We ran r2SCAN and r2SCAN+rVV10 on Ag₂MgSnTe₄ (No. 82) and found that its static dielectric constant is 11.

We ran DFT (r2SCAN) on AlO₆SbSn (No. 163) and found that its static dielectric constant is 11.

We ran DFT (r2SCAN) on CaGa₄O₇ (No. 31) and found that its static dielectric constant is 13.

When Lu₃O₇Ta (No. 20) is calculated with DFT (r2SCAN), the static dielectric constant is 22.

We ran r2SCAN and r2SCAN+rVV10 on BaBi2SnS6 (R3) and found that its static dielectric constant is 39.

We ran r2SCAN and r2SCAN+rVV10 on orthorhombic K₃S₄Sb and found that its static dielectric constant is 7.

When Tm(HCO₂)₃ (No. 160) is calculated with DFT (r2SCAN), the static dielectric constant is 7.

When MgAl2SiN4 (I-42m) is calculated with DFT (r2SCAN), the static dielectric constant is 8.

When BCaO₄Y (No. 62) is calculated with DFT (r2SCAN), the static dielectric constant is 10.

When AsBaO₆Sb (No. 149) is calculated with DFT (r2SCAN), the static dielectric constant is 10.

When O₅SiY₂ (No. 62) is calculated with DFT (r2SCAN), the static dielectric constant is 37. Experiment gives O5SiY2 (C2/c) a static permittivity of 9.8 (least principal value, infrared generalized ellipsometry).

When AlCrO₆Sc₂ (No. 146) is calculated with r2SCAN+U and HSE06, the static dielectric constant is 14.

We ran DFT (r2SCAN) on CaO₆SnTe (No. 149) and found that its static dielectric constant is 9.

We ran r2SCAN and r2SCAN+rVV10 on Ga₂SrTe₄ (No. 97) and found that its static dielectric constant is 13.

When Ba₃InS₆Y (No. 167) is calculated with r2SCAN and r2SCAN+rVV10, the static dielectric constant is 15.

We ran DFT (r2SCAN) on Er₃S₆Sm (No. 11) and found that its static dielectric constant is 16.